Computed values

OFR2 gives a Ti_Zr center (next to 4 Mg and 8 Zr) in ordered Mg₀.₅Zn₀.₅Zr₂ (space group P4/mmm) (1 in 16) an electronic density of states near the Fermi level (within about 0.4 eV) of 0.969 states/eV per atom.
PBEsol predicts that RuAsS (space group P21) has a ΔHf of -0.6 eV atom⁻¹.
PBEsol gives a neutral Zr vacancy (site 2 of 2) in Hf3Zr2N5 (space group Cm) (30-atom cell) a mean outward relaxation of the nearest neighbours around the defect of 0.250 angstrom and a largest displacement of a host atom of 0.260 angstrom.
PET-MAD-S 1.6 (machine-learned potential) predicts that KHBr₂ (space group I4/mcm) has a bulk modulus B0 of 14 GPa.
PBEsol predicts that a neutral V_P center (site 4 of 4) in In₄P₂AsSb (space group Pm) (32-atom cell) has a calculated HOMO-LUMO energy gap ΔEHL of 0.000 eV.
vdW-DF2 gives Pt₄LuY₃Li₄Ge₄ (space group P4̄3m) a CBM effective mass of 0.35 m_0.
PBEsol predicts that MnBaP (space group P4/nmm) has a lowest zone-center optical phonon frequency (negative if imaginary) of 64.45 cm^-1.
HSE06 predicts that a neutral V_Zn center in AlZnFe₂ (space group P4/mmm) (32-atom cell) (remark: doubtful) has a M_tot per cell of 44.8 Bohr magnetons.
HSE06 gives a (010)-oriented surface of AuNaI₃ (space group C2/m) (8.1 Å film) a calculated lowest direct band-gap energy E_dir of 1.832 eV.
r2SCAN gives HgCdAg₂Rb₂Se₄ (space group C222) a bulk modulus B0 of 27 GPa.
HSE06 predicts that a neutral Oᵢ center in CuBa₂N₂ (space group I4/mmm) (25-atom cell, from the pure elements) (remark: doubtful: it includes the strain energy of another functional's geometry) has a ΔEf of -1.6 eV.
rVV10 gives the (001) surface of LaRh4Sn6 (space group I-42m) (14.4 Å film) a work function φ of 4.8 eV.
r²SCAN+rVV10 predicts that the (100) surface of CoNi3Al3 (space group Imm2) (4.0 Å film) has an electronic density of states near the Fermi level (within about 0.2 eV) of 0.776 states/eV per atom, a spin polarization P close to the Fermi level of -33.34 % and a maximum local spin moment of 1.835 Bohr magnetons.
WC predicts that a Bi_Te center (6-fold site) in MnCaBaTe₃ (space group Cmcm) (1 in 18) (remark: not the ground state; doubtful: it includes the strain energy of another functional's geometry) has a substitutional energy of 1.9 eV.
HSE06 gives a P_O center (site 4 of 5) in LiHFeAsO₅ (space group P1̄) (1 in 20) (remark: not the ground state; doubtful: it includes the strain energy of another functional's geometry) a substitutional energy of 5.2 eV.
PBEsol+DMFT gives the (001) surface of Co3PtNi2 (space group I41/amd) (5.3 Å film) a max. long-lived d moment (PM state) of 1.797 Bohr magnetons and a largest instantaneous d-shell magnetic moment of 1.937 Bohr magnetons.
r2SCAN predicts that AlB2-type NbB2 (space group P6/mmm) has a unit cell dimension a of 3.102 angstrom and a c-axis lattice parameter of 3.323 angstrom. Measurements on it find a = 3.11, c = 3.268 Å (powder, 300 K, X-ray diffraction).
vdW-DF2 gives a (101̄0)-oriented surface of dihafnium silicide (space group P6̄2m) (12.5 Å film) an electronic density of states near the Fermi level (within about 0.2 eV) of 0.773 states/eV per atom.
optB88-vdW gives a (101)-oriented surface of Ir₄Sc₂Mg₂B (space group I4/mmm) (9.4 Å film) an electronic density of states near the Fermi level (within about 0.2 eV) of 0.388 states/eV per atom.
PBEsol predicts that a neutral V_Zn center in Ga₂ZnSr₂ (space group C2/m) (30-atom cell, from the pure elements) has a ΔEf of 1.1 eV.
MS-PBEl predicts that La3FeAl2O9 (space group P-3m1) has a maximum local spin moment of 0.958 Bohr magnetons.
HSE06 predicts that a neutral V_Br center (4-fold site) in Sn₂CsBr₅ (space group Fmmm) (32-atom cell) (remark: doubtful) has a calculated largest gap near EF of 2.886 eV and a M_tot per cell of 1 Bohr magnetons. In the lab, undoped Sn2CsBr5 (I4/mcm) shows an optical gap of 3.3 eV (powder, diffuse reflectance).
PBEsol gives the (001) surface of Ta8Pt (space group Fmmm) (6.8 Å film) a surface energy of 3.0 J m⁻².
HSE12s predicts that a (101̄0)-oriented surface of Cu₂Pt (space group P3̄m1) (6.9 Å film) has a calculated band gap of 0.0 eV.